Calculated properties

## tetragonal rutile tin(IV) oxide, (100) slab, 9.7 Å thin film
DFT (r2SCAN) results
electron affinity χ: 6.28 eV
measured: SnO2 (P42/mnm): electron affinity 4.8 eV

## Al3Cu2Ni2 [C2/m], (001) slab, 5.9 Å thin film
EAM (force field) results
surface energy σ: 1.72 J m⁻²

## tetragonal H2LiN, neutral H interstitial (H_i), 64-atom cell, μi = μi(pure element)
DFT (r2SCAN) results
remark: doubtful: it includes the strain energy of another functional's geometry
defect formation energy: 2.44 eV

## germanium
GFN1-xTB (tight binding) results
electronic density of states near the Fermi level (within about 0.4 eV): 0.065 states/eV per atom

## CsRbLiInCl6 [F-43m], Ge substituting for In, 1 in 4
DFT (PBEsol) results
calculated largest Eg near the Fermi energy: 1.530 eV
calculated energy separation between the highest filled and lowest empty states: 0.135 eV

## FeSi-type cobalt monosilicide, Mn substitutional on Co (Mn_Co), 1 of 16 replaced
DFT (PBE) results
lattice constant a: 4.438 Å
average distance from the dopant site to its 13 nearest neighbors: 2.545 Å
volumetric strain based on volume per atom: 0.538 %

## ordered Mg0.5Cd0.5Te [R3m], (11-20) slab, 13.9 Å thin film
PBE0@PBE results
electron affinity χ: 3.36 eV

## Pb6S5Se [C2/m], (100) slab, 12.8 Å thin film
DFT (PBE) results
surface energy σ: 0.28 J m⁻²

## Li2AlBS4 [I-4]
PET-OMAD-S (machine-learned potential) results
formation energy: -1.04 eV atom⁻¹

## ordered Mg0.4Cd0.4Hg0.2Te0.6Se0.4 [C2]
vdW-DF-cx results
remark: doubtful: it includes the strain energy of another functional's geometry
Mg2Cd2HgTe5–Mg2Cd2HgSe5 mixing energy (C2 endmembers as reference): 19.69 meV per atom

## Hg2MgS2Se [I-4m2], (100) surface, 4.2 Å film
PW91 results
remark: doubtful: it includes the strain energy of another functional's geometry
surface energy σ: 0.20 J m⁻²

## Al2As2InSb [Imm2]
PET-OMat-S+D3(BJ) (machine-learned potential) results
average volume per atom: 26.5 Å3/atom

## S2Se2TaW [P-6m2], Ga substitutional on Ta (Ga_Ta), 1 of 4 replaced
DFT (LDA) results
electronic density of states near the Fermi level (within about 0.4 eV): 0.315 states/eV per atom

## orthorhombic lithium selenoindate, (010) slab, 8.6 Å thin film
PBEsol+D3 results
calculated lowest direct band-gap energy E_dir: 1.780 eV
measured: bulk LiInSe2 (orthorhombic, Pna21): band gap 2.86 eV (direct)

## GaAl5N6 [P31m], (10-10) surface, 14.1 Å film
HSE06@PBE results
calculated lowest direct band-gap energy E_dir: 4.253 eV

## CHf4N3 [I4/mmm]
WC results
remark: doubtful: it includes the strain energy of another functional's geometry
formation energy: -1.94 eV atom⁻¹

## NbSe4W [P-6m2], Sb substitutional on W (Sb_W), 1 of 4 replaced
GFN1-xTB (tight binding) results
remark: doubtful: it relaxed to a cell whose proportions differ from the given one's by over 8%
electronic density of states near the Fermi level (within about 0.4 eV): 0.713 states/eV per atom

## Cu2HfP2 [P-3m1]
SevenNet-l3i5 (machine-learned potential) results
average volume per atom: 15.4 Å3/atom

## ZnO [F-43m]
DFT (PBE) results
average volume per atom: 12.3 Å3/atom
measured: ZnO (P63mc): volume 11.90 Å³/atom (293 K, diffraction)

## Mo2Ni2W [C2/m], (100) slab, 15.9 Å thin film
DFT (PBE) results
E_vac − EF: 4.25 eV

## Ge9Si [Cm], neutral Si-on-Ge antisite (site 5 of 9), 30-atom cell, Si-rich
RPBE results
remark: doubtful: it includes the strain energy of another functional's geometry
defect formation energy: -0.02 eV

## bcc elemental potassium, (001) slab, 7.8 Å thin film
DFT (PBEsol) results
surface energy σ: 0.13 J m⁻²
measured: K (bcc, Im-3m): mean surface energy 0.149 J/m²

## In2N5Sc2Y [C2/m]
DFT (PBE) results
lattice constant a: 10.81 Å
b lattice parameter: 3.320 Å
unit-cell edge length c: 8.108 Å
calculated density: 6.236 g/cc
mean nearest-neighbour distance: 2.283 Å
β (conventional cell): 118.9 °

## Cu [Fm-3m], (110) surface, 7.5 Å film
DFT (PBEsol) results
E_vac − EF: 4.60 eV
measured: work function 4.43 eV (fcc, (110) face, UPS secondary electron cutoff)